Calculated properties

Task: estimate the PBE result for orthorhombic TiSiO₄ (Cmmm) ((010) in-plane biaxial strain of -2.25%, no out-of-plane cell relaxation).
Answer: lowest optical phonon frequency at Γ (imaginary shown as negative) 118.7 cm-1

Task: estimate the MEAM (force field) result for Fe5Co3 (C2/m) (-2.4% biaxial strain in the (001) plane).
Answer: mean atomic volume 11.2 Å³ per atom

Experiment gives NiAl3 (orthorhombic, Pnma) a formation enthalpy of -36 kcal/mol (298 K).
Q: What does LAK give for rhombohedral NiAl₃ (R3̄m) (remark: doubtful: it includes the strain energy of another functional's geometry)?
A: The E_form is -0.20 eV atom⁻¹.

Q: What does PBE give for tetragonal Co₂HfSi₂ (I4/mmm)?
A: The a-axis lattice constant is 3.727 Å, the lattice constant c is 9.607 Å, the theoretical density is 8.772 g/cm3 and the mean nearest-neighbour distance is 2.366 Å.

Q: What does r²SCAN give for rhombohedral InGaPAs (R3m) (+1.5% uniaxial strain parallel to [0001])?
A: The mean atomic volume is 24.5 Å³ per atom.

Task: estimate the HSE06@PBE result for SnGeO4 (Cc) (on the lattice of SnSiO4).
Answer: calculated band gap Eg 4.38 eV

Experiment gives HfO2 (phase not stated) a density of 10.108 g/cm³ (X-ray diffraction).
Task: estimate the PBEsol result for rutile HfO₂.
Answer: a-axis lattice constant 4.830 Å, lattice constant c 3.210 Å, theoretical density 9.335 g/cm3, mean nearest-neighbour distance 2.084 Å, shortest Hf nearest-neighbour distance 2.084 Å and distance from hafnium to the furthest atom in its first coordination sphere 2.085 Å

Task: estimate the rigid-ion Morse (force field) result for rhombohedral SrAl₂TiO₆ (R32).
Answer: mean atomic volume 10.6 Å³ per atom

Q: What does SevenNet-l3i5 (machine-learned potential) give for trigonal Mg₂Pt₂TlHgSi₂ (P3m1) (+0.8% (0001) biaxial strain)?
A: The mean atomic volume is 20.5 Å³ per atom.

Task: estimate the MACE-MPA-0 (machine-learned potential) result for Ba2VNbO6 (P4/mmm) (-1.5% uniaxial strain along [001]).
Answer: mean atomic volume 13.9 Å³ per atom

Q: What does PET-OMAD-S+D3(BJ) (machine-learned potential) give for trigonal HfAsI (P3m1) (+1% (0001) biaxial strain)?
A: The strain energy is 1.701 meV atom⁻¹ and the direction-averaged in-plane stress σip (positive for tension) is 1.048 GPa.

Q: What does PET-OMat-S (machine-learned potential) give for orthorhombic Cu₃PSb (Pmm2)?
A: The E_form is 0.08 eV atom⁻¹.

Q: What does rev-vdW-DF2 give for hexagonal In₂PCl (P6̄m2)?
A: The direction-averaged hole mass mh (harmonic mean) is 1.268 m_e.

Q: What does PBEsol give for orthorhombic NbV (Cmmm) (-1.2% (010) biaxial strain) (remark: doubtful: the smearing may have much effect on the result)?
A: The strain energy is 2.455 meV atom⁻¹.

Task: estimate the PBE+D3(BJ) result for hexagonal AlBNP (P6̄m2) (-0.75% (0001) biaxial strain) (remark: without LO-TO splitting).
Answer: highest optical phonon frequency at Γ 1050 cm-1

As measured, unstrained CsMgCl3 (hexagonal, CsNiCl3 type, P63/mmc) has a = 7.269, c = 6.187 Å (single crystal, X-ray diffraction) and a density of 3.07 g/cm³ (single crystal, directly measured density).
Task: estimate the PBE result for hexagonal CsMgCl₃ (-1.5% (0001) biaxial strain).
Answer: a-axis lattice constant 7.323 Å, lattice constant c 6.276 Å, theoretical density 3.003 g/cm3, mean nearest-neighbour distance 2.747 Å, shortest Cl nearest-neighbour distance 2.517 Å and distance from chlorine to the furthest atom in its first coordination sphere 2.517 Å

Task: estimate the GFN1-xTB (tight binding) result for tetragonal Al₃P₂As (I4̄m2).
Answer: lowest optical phonon frequency at Γ (imaginary shown as negative) 82.01 cm-1

Task: estimate the r²SCAN result for tetragonal LaSc₂S₄Br (P4/mmm) (under +4.5% shear between [001] and [100]).
Answer: direction-averaged hole mass mh (harmonic mean) 0.624 m_e, strain energy 1.442 meV atom⁻¹ and shear stress component 0.351 GPa

Q: What does PBEsol give for monoclinic ScBiO₃ (Cc) (-3.6% (100) biaxial strain)?
A: The calculated band gap Eg is 2.36 eV.

Task: estimate the PBE result for 312 MAX phase Ti₃C₂Ge (remark: doubtful: it includes the strain energy of another functional's geometry).
Answer: E_form -0.88 eV atom⁻¹

Task: estimate the PBE result for cubic BaTe (Fm3̄m) (cell parameters taken from EuTe).
Answer: mean nearest-neighbour distance 3.259 Å and mean distance between the barium site and the 6 closest atoms 3.259 Å

Task: estimate the GLLB-SC result for B4 MgS.
Answer: calculated band gap Eg 6.30 eV

As measured, unstrained CuAlCl4 (P-42c) has an optical gap of 4.3 eV (powder, diffuse reflectance edge).
Q: What does LDA give for CuAlCl4 (P2/m) (-1.2% uniaxial strain along [100])?
A: The calculated smallest direct gap is 1.778 eV.

Task: estimate the PBE+D3(BJ) result for W2SSe3 (P3m1) (+1% uniaxial strain along [1-100]).
Answer: a-axis lattice constant 3.266 Å, lattice constant c 12.59 Å, theoretical density 9.138 g/cm3, mean nearest-neighbour distance 2.493 Å, shortest W nearest-neighbour distance 2.420 Å and distance from tungsten to the furthest atom in its first coordination sphere 2.543 Å

Q: What does PBEsol give for VFe2Si (Fm-3m)?
A: The density of states within about 0.2 eV of the Fermi energy is 0.923 states/eV per atom, the Fermi velocity averaged over the Fermi surface is 1.647 10⁵ m/s, the spin polarization near the Fermi level is 79.72 %, the elastic constant C12 is 254.1 GPa, the elastic constant C44 is 131.9 GPa and the maximum spin magnetic moment on a single atom is 0.443 Bohr magnetons.

Experimentally, InN (P63mc) has a volume of 15.39 Å³/atom (diffraction).
Q: What does r²SCAN give for rock-salt InN?
A: The mean atomic volume is 12.6 Å³ per atom.

Q: What does PBEsol give for tetragonal KNaMg₂As₂ (P4mm) (-1.5% (100) biaxial strain)?
A: The calculated smallest direct gap is 0.973 eV.

Task: estimate the PBEsol result for orthorhombic Hf₃VO₈ (Cmmm).
Answer: total magnetic moment per atom 0.08 Bohr magnetons per atom

Task: estimate the PBE result for orthorhombic HfMoWTiO₈ (Pmmm).
Answer: spin polarization near the Fermi level 33.67 % and maximum spin magnetic moment on a single atom 1.422 Bohr magnetons

Q: What does PBEsol give for ScGa2AlO6 (R3)?
A: The E_form is -2.61 eV atom⁻¹.

In the lab, HfTiO4 (orthorhombic, Pbcn) shows a refractive index of 2.08 (film, at 550 nm, as deposited, XPS Hf:Ti 0.48:0.52).
Task: estimate the PBEsol result for HfTiO4 (I-4m2) (+2.4% biaxial strain in the (001) plane, other dimensions held).
Answer: lowest optical phonon frequency at Γ (imaginary shown as negative) -214.3 cm-1, mean high-frequency relative permittivity 5.475, n∞ (orientational average) 2.340 and birefringence (ne − no) -0.132

Q: What does PBE+D3 give for rhombohedral Al₂SeS (R3m)?
A: The direction-averaged hole mass mh (harmonic mean) is 0.573 m_e.